Computed values

Li2MgCdAs2 (P-4m2); sX-LDA; calculated lowest direct bandgap: 1.279 eV; reciprocal of the direction-averaged inverse hole effective mass: 0.216 m_e
KFeP (P4/nmm), at 1.5 gigapascals; OFR2; volume per atom: 22 Å³ per atom
rhombohedral perovskite lanthanum cobaltite, ε_biax = +1% in the (0001) plane; PET-OMat-S (machine-learned potential); elastic strain energy: 1.376 meV atom⁻¹; average in-plane stress (σ_xx + σ_yy)/2 (tensile > 0): 1.887 GPa
Ti4CoCu8Al3 (P4/mmm), -0.8% biaxial strain in the (001) plane; PBEsol (remark: doubtful); net magnetic moment μ: 0.2 Bohr magnetons per atom
silver(I) arsenate (R3c), -0.5% uniaxial deformation along [11-20]; CAM-B3LYP; calculated lowest direct bandgap: 4.623 eV; vs observed: unstrained Ag3AsO4 (P-43n): band gap 1.6 eV (powder)
Hf3Pd4Si4 (Immm); HSE12; DOS within ~0.4 eV of E_F: 0.195 states/eV per atom
Ti5GeSi2 (I4/mcm); AM05; DOS within ~0.4 eV of E_F: 1.039 states/eV per atom
strontium metatantalate (P4/mmm), ε_biax = -1% in the (001) plane; r2SCAN; median optical transition energy E_med: 7.405 eV; elastic strain energy: 4.279 meV atom⁻¹; average in-plane stress (σ_xx + σ_yy)/2 (tensile > 0): -4.762 GPa
Mo2IrO6 (P-3m1), at 7.5 GPa; OFR2 (remark: not the ground state); calculated electronic band gap: 0.0 eV
TiMo4Al (C2/m), -1.5% uniaxial deformation along [001]; PET-OMat-S (machine-learned potential); elastic strain energy: 2.651 meV atom⁻¹; uniaxial stress (tension positive): -3.628 GPa
Y2PdGe (P2_1/m); PBEsol; volume per atom: 22 Å³ per atom
MnFeZn4 (Immm); HSE06; DOS within ~0.2 eV of E_F: 0.223 states/eV per atom; spin polarization near E_F: -28.43 %; highest spin magnetic moment among all atomic sites: 4.028 Bohr magnetons
LaBiS (P4/nmm); HSE06 (remark: doubtful: it includes the strain energy of another functional's geometry); formation energy from the elements: -1.7 eV/atom
TiVO4 (Pmc2_1), ε_biax = +1.5% in the (001) plane; PBEsol; volume per atom: 16 Å³ per atom
Mn2GeCl6 (C2/m); r2SCAN; net magnetic moment μ: 1.1 Bohr magnetons per atom
VPdSi (Pnma); r2SCAN (remark: doubtful); volume per atom: 14 Å³ per atom
MnNi2Al3 (P4/mmm); PBEsol (remark: not the ground state); net magnetic moment μ: 0.3 Bohr magnetons per atom
PdGa5 (I4/mcm), +2.25% shear strain between [110] and [001]; PBEsol; DOS within ~0.4 eV of E_F: 0.263 states/eV per atom; elastic strain energy: 0.887 meV atom⁻¹; tangential stress: 0.727 GPa
YGaAl2N4 (C2/m); PBEsol (remark: without LO-TO splitting); highest optical phonon frequency at Γ: 702 cm⁻¹
3R-MoSe2 (R3m); rVV10; volume per atom: 21 Å³ per atom
K2TlPO4 (Imm2), ε_biax = +1.5% in the (001) plane; HSE06; calculated electronic band gap: 5.1 eV
BaRu3Ni2 (P6/mmm); r2SCAN; formation energy from the elements: 0.4 eV/atom
Nb2NiSb (P21/m); SG4; DOS within ~0.2 eV of E_F: 0.764 states/eV per atom
V5RhIn2 (P-4m2), +3% [100]/[001] shear strain; r2SCAN; calculated electronic band gap: 0.0 eV
Mn2S3 (R-3c); HSE12; calculated electronic band gap: 0.0 eV
Ce2NiRh5B2 (I4/mmm); MACE-MPA-0 (machine-learned potential); C44: 36.52 GPa; Voigt-Reuss-Hill Poisson ratio ν_VRH: 0.368; longitudinal wave speed c_L in a polycrystal: 5.035 km s⁻¹; transverse acoustic velocity v_T in polycrystalline form: 2.299 km s⁻¹; Debye temperature (elastic): 314.3 K
cobalt trifluoride (Pm-3m); r2SCAN; net magnetic moment μ: 1.0 Bohr magnetons per atom
Pt2Si3 (P6_3/mmc); M06-SX; calculated electronic band gap: 0.0 eV
W4NiGaS8 (F-43m); r2SCAN (remark: doubtful: the average over energy may be far from the value at the Fermi level itself, and can even change the other way); DOS within ~0.4 eV of E_F: 0.425 states/eV per atom
Cu6GaSb (Pmm2), +6.75% [001]/[100] shear strain; PBEsol+D3; DOS within ~0.2 eV of E_F: 0.270 states/eV per atom
Ba2Au2STeF2 (P4mm); r2SCAN; volume per atom: 23 Å³ per atom
CH4As2O (P-421m), at 3 GPa; rVV10; reciprocal of the direction-averaged inverse hole effective mass: 1.236 m_e